Computed values

DFT-PBEsol gives Ge5SSe3Te in R3m, #160 (under biaxial strain of -1% in the (0001) plane) (remark: doubtful: it relaxed to a cell whose proportions differ from the given one's by over 8%) an energy relative to the unstrained cell of 1.561 meV/atom and a mean in-plane stress, positive in tension of -1.151 GPa. rVV10 gives HfSSe in P3m1, #156 a volume of 24 Å³ per atom. DFT-PBEsol gives PtBa2 in R-3m, #166 a bulk modulus of 15 GPa. PET-OMat-S (machine-learned potential) predicts that Ni2CoRu3 in Pmmm, #47 has a shear modulus (Hill average) of 116.7 GPa, a Young's modulus (Hill average) of 301.3 GPa, a Poisson's ratio (Hill average) of 0.290, a longitudinal speed of sound in a polycrystal of 6.051 km/s, a transverse speed of sound in a polycrystal of 3.289 km/s and an elastic Debye temperature of 473.3 K. Experiment gives ZnO (adamantine, P63mc) a band gap of 3.3 eV (300 K). evGW0@r2SCAN predicts that body-centered tetragonal zinc oxide has a calculated band gap of 2.7 eV. DFT-HSE06 gives AlGa2B2Sb5 in Cm, #8 a mean electron effective mass of 0.29 electron masses. DFT-r2SCAN predicts that InYP2O8 in I-4m2, #119 has a volume of 11 Å³ per atom. rVV10 predicts that C4N6 in Cmce, #64 (pressure: 2 GPa) has a lowest optical phonon at the zone centre (negative if imaginary) of 75.13 cm⁻¹. BEEF-vdW gives Al2Ga3BP6 in P3m1, #156 a hole mass (harmonic mean over directions) of 0.276 m_e, a shear modulus (Hill average) of 52.72 GPa, a Young's modulus (Hill average) of 131.1 GPa, an elastic constant C11 of 155.5 GPa and an elastic constant C12 of 52.61 GPa. SevenNet-l3i5 (machine-learned potential) predicts that SnCaS2 in P4/mmm, #123 has a shear modulus (Hill average) of 25.10 GPa, a Young's modulus (Hill average) of 64.20 GPa, an elastic constant C11 of 82.31 GPa, an elastic constant C12 of 45.94 GPa, an elastic constant C13 of 18.44 GPa and an elastic constant C33 of 105.5 GPa. As measured, unstrained CeO2 (Fm-3m) has an electronic permittivity of 5.31 (single crystal, transmissivity and reflectivity). As measured, unstrained CeO2 (cubic, Fm-3m) has a refractive index of 2.2 (at 5000 nm). r2SCAN+D3(BJ) gives fluorite cerium dioxide (+1.5% shear deformation between [001] and [110]) a lowest optical phonon at the zone centre (negative if imaginary) of 270.1 cm⁻¹, a mean electronic relative permittivity of 6.904 and a long-wavelength refractive index (mean over directions) of 2.628. DFT-PBEsol gives V2NP in P6_3/mmc, #194 a resistivity at 300 K of 40 μΩ cm. HISS+SOC gives Sn2LiNaI6 in R3, #146 a volume of 40 Å³ per atom. DFT-r2SCAN predicts that CuCdAlSe3 in Cm has a volume of 24 Å³ per atom. DFT-PBEsol gives IrRhZnGa in F-43m (+1.5% biaxial strain in the (110) plane) a lowest optical phonon at the zone centre (negative if imaginary) of 149.1 cm⁻¹. As measured, unstrained BP (zincblende, F-43m) has a band gap of 2.1 eV (300 K). DFT-PBEsol predicts that wurtzite boron phosphide (-1.6% axial strain in the [0001] direction) has a calculated band gap of 0.8 eV. DFT-HSE06 gives TaNiO4 in F222, #22 (constrained to the FeTaO4 lattice) a net magnetic moment of 0.0 μB per atom. DFT-PBEsol predicts that ZrScMg in P3m1, #156 has a volume of 23 Å³ per atom. DFT-HSE06 gives HgCaSrP2 in Cmc2_1, #36 a calculated band gap of 1.2 eV. Experimentally, CdS (greenockite, P63mc) has a band gap of 2.4 eV. DFT-HSE06 gives rocksalt cadmium sulphide a calculated smallest direct gap of 2.775 eV. r2SCAN+rVV10 predicts that RhFe5 in C2/m, #12 has a density of states within about 0.2 eV of the Fermi level of 0.480 states/eV per atom, a spin polarisation near the Fermi level of -48.06 % and a largest spin moment on one atom of 2.966 μB. rev-vdW-DF2 predicts that GaInS2 in Cm, #8 has a mean distance from the S site to its 3 nearest neighbours of 2.484 Å. DFT (LDA) predicts that Si2CGe in I-42d (-2.25% biaxial strain in the (001) plane) has a volume of 14 Å³ per atom. GW (G₀W₀@PBEsol) gives L10 FePt in P4/mmm (at 3 GPa) a calculated band gap of 0.0 eV. DFT-r2SCAN predicts that SrCa2As2 in P-3m1 (remark: without LO-TO splitting) has a highest zone-center phonon frequency of 219 cm⁻¹. DFT-r2SCAN predicts that InPtRhTi in I-4m2, #119 (constrained to the ScRhPtIn lattice) has a mean distance to the nearest neighbour of 2.815 Å and a mean distance from the Ti site to its 12 nearest neighbours of 2.892 Å. PET-OMat-S (machine-learned potential) gives Bi3Pt2Fe2Zr4Sb in C2, #5 a volume of 21 Å³ per atom. In experiments on CaMgSi (Pnma), a = 7.441, b = 4.41, c = 8.292 Å (100 K, diffraction, on the paper's own axes). DFT-r2SCAN predicts that CaMgSi in Pnma has a lattice constant a of 7.473 Å, a lattice constant b of 4.428 Å, a lattice constant c of 8.262 Å, a density of 2.246 g/cm³ and a mean distance to the nearest neighbour of 2.849 Å. DFT-r2SCAN predicts that SnPbNa2Cl6 in R3, #146 (-2% axial strain in the [0001] direction) has a volume of 28 Å³ per atom. MACE-MPA-0 (machine-learned potential) gives strontium orthosilicate in I4/mmm, #139 a lowest optical phonon at the zone centre (negative if imaginary) of 140.9 cm⁻¹. DFT-PBEsol predicts that AlB3P2As2 in Cmm2, #35 has a volume of 15 Å³ per atom. DFT-r2SCAN predicts that Al5P2As3 in I-4m2 (at 6 GPa) has a lattice constant a of 3.877 Å, a lattice constant c of 27.35 Å, a density of 3.407 g/cm³, a mean distance to the nearest neighbour of 2.367 Å, a shortest distance from As to its first shell of neighbours of 2.394 Å and a longest distance from As to its first shell of neighbours of 2.395 Å.